First-principles data

Compound & Symmetry & System & measured & Theory & Result \\
\hline
Zr4Sn2CN & P-3m1 & - & - & r2SCAN & lattice constant a 3.341 Å; lattice constant c 14.63 Å; density 7.379 g/cm³; mean distance to the nearest neighbour 2.492 Å; shortest distance between two atoms 2.293 Å \\
In3Ga2AlSb6 & Pmm2 & Ge substituting for Sb (site 5 of 6), 1 in 12 & - & r2SCAN & lattice constant a 4.455 Å; lattice constant b 4.421 Å; lattice constant c 19.16 Å; mean distance from the doped site to its 4 nearest neighbours 2.582 Å; change in volume per atom -1.815 % \\
delafossite CuLaO$_2$ & R-3m, no. 166 & Se$_{\mathrm{Cu}}$, site fraction 1/8 & - & r2SCAN & lattice constant a 3.860 Å; lattice constant c 17.00 Å; mean distance from the doped site to its 2 nearest neighbours 2.028 Å; change in volume per atom 1.042 % \\
orthorhombic ZnCdMg$_6$O$_8$ & Cmmm, no. 65 & Cu$_{\mathrm{Mg}}$ (site 2 of 2), site fraction 1/12 & - & r2SCAN & lattice constant a 6.103 Å; lattice constant b 17.13 Å; lattice constant c 3.039 Å; mean distance from the doped site to its 6 nearest neighbours 2.140 Å; change in volume per atom 0.086 % \\
Mg4Pd3In & P4/mmm & - & - & r2SCAN & lattice constant a 4.464 Å; lattice constant c 6.864 Å \\
tetragonal Co$_2$B (dicobalt boride) & I4/mcm, no. 140 & - & a = 5.006 Å (295 K, powder XRD) & r2SCAN & lattice constant a 4.920 Å; lattice constant c 4.260 Å \\
vacancy-ordered double perovskite cesium hexabromotellurate(IV) & - & - & a = 10.919 Å (cubic) & r2SCAN & lattice constant a 11.07 Å \\
tetragonal SnGa$_2$ZnN$_4$ & I-4, no. 82 & - & - & r2SCAN & lattice constant a 4.638 Å; lattice constant c 9.192 Å \\
beta-gallium monosulfide & P6$_3$/mmc, no. 194 & Bi$_{\mathrm{S}}$, site fraction 1/16 & - & r²SCAN+D3(BJ) & lattice constant a 3.590 Å; lattice constant c 15.99 Å; mean distance from the doped site to its 3 nearest neighbours 2.722 Å; change in volume per atom 3.754 % \\
orthorhombic Ni$_5$Pt$_6$Mo & Cmmm, no. 65 & - & - & r2SCAN & lattice constant a 3.822 Å; lattice constant b 11.46 Å; lattice constant c 7.357 Å \\
monoclinic AuLiP$_2$ & C2/m, no. 12 & - & - & HSE06 & lattice constant a 9.250 Å; lattice constant b 3.253 Å; lattice constant c 5.752 Å; β of the conventional cell 116.5 ° \\
pyrite-type palladium diselenide & - & Sc$_{\mathrm{Pd}}$, site fraction 1/8 & - & r2SCAN & lattice constant a 6.281 Å; mean distance from the doped site to its 6 nearest neighbours 2.726 Å; change in volume per atom 2.145 % \\
hexagonal Pd$_4$LaCaGe$_2$ & P-6m2, no. 187 & Al$_{\mathrm{Ge}}$, site fraction 1/8 & - & r2SCAN & lattice constant a 4.368 Å; lattice constant c 9.752 Å; mean distance from the doped site to its 6 nearest neighbours 2.583 Å; change in volume per atom 0.125 % \\
low-temperature orthorhombic lanthanum copper oxide & - & K$_{\mathrm{La}}$, site fraction 1/8 & - & r2SCAN & lattice constant a 5.318 Å; lattice constant b 13.20 Å; lattice constant c 5.327 Å; mean distance from the doped site to its 8 nearest neighbours 2.788 Å; change in volume per atom -1.870 % \\
Ti2Ta2CoAl7 & Imm2 & - & - & r2SCAN & lattice constant a 3.930 Å; lattice constant b 3.932 Å; lattice constant c 23.81 Å \\
η-Cr$_3$Nb$_3$C & - & Ti$_{\mathrm{Nb}}$, site fraction 1/12 & - & r2SCAN & lattice constant a 11.48 Å; mean distance from the doped site to its 2 nearest neighbours 2.135 Å; change in volume per atom -0.545 % \\
orthorhombic Mg$_3$V$_2$O$_8$ (magnesium orthovanadate) & Cmce, no. 64 & Hf$_{\mathrm{V}}$, site fraction 1/4 & - & r2SCAN & lattice constant a 6.109 Å; lattice constant b 11.54 Å; lattice constant c 8.438 Å; mean distance from the doped site to its 4 nearest neighbours 1.951 Å; change in volume per atom 3.969 % \\
triclinic Pb$_2$Tl$_2$Se$_3$ & P-1, no. 2 & Sb$_{\mathrm{Pb}}$, site fraction 1/8 & - & PBEsol & lattice constant a 4.235 Å; lattice constant b 6.809 Å; lattice constant c 7.457 Å; mean distance from the doped site to its 5 nearest neighbours 2.839 Å; change in volume per atom -0.891 % \\
cubic MoV$_6$Ge & Pm-3, no. 200 & - & - & r2SCAN & lattice constant a 4.783 Å; density 7.195 g/cm³; mean distance to the nearest neighbour 2.446 Å; mean distance from Ge to its 12 nearest neighbours 2.679 Å \\
In3Al2P5 & C2/m & Zn substituting for Al, 1 in 6 & - & r2SCAN & lattice constant a 12.47 Å; lattice constant b 3.764 Å; lattice constant c 9.251 Å; mean distance from the doped site to its 6 nearest neighbours 2.645 Å; change in volume per atom 0.218 % \\
monoclinic GaInSSe & C2/m, no. 12 & As$_{\mathrm{S}}$, site fraction 1/6 & - & r²SCAN+D3(BJ) & lattice constant a 10.66 Å; lattice constant b 3.893 Å; lattice constant c 10.03 Å; mean distance from the doped site to its 3 nearest neighbours 2.482 Å; change in volume per atom 0.648 % \\
rhombohedral Ni$_3$Pt$_2$Co$_2$ & R3m, no. 160 & Cu$_{\mathrm{Ni}}$ (site 2 of 3), 16.7% Cu-doped & - & PBEsol & lattice constant a 2.608 Å; lattice constant c 43.30 Å; mean distance from the doped site to its 12 nearest neighbours 2.597 Å; change in volume per atom 0.644 % \\
theta-tantalum(III) nitride & - & Ni$_{\mathrm{Ta}}$, site fraction 1/18 & - & r2SCAN & lattice constant a 2.935 Å; lattice constant c 2.867 Å; mean distance from the doped site to its 6 nearest neighbours 2.319 Å; change in volume per atom -0.656 % \\
trigonal MgO (magnesium monoxide) & P3m1, no. 156 & - & - & r2SCAN & lattice constant a 3.256 Å; lattice constant c 15.49 Å \\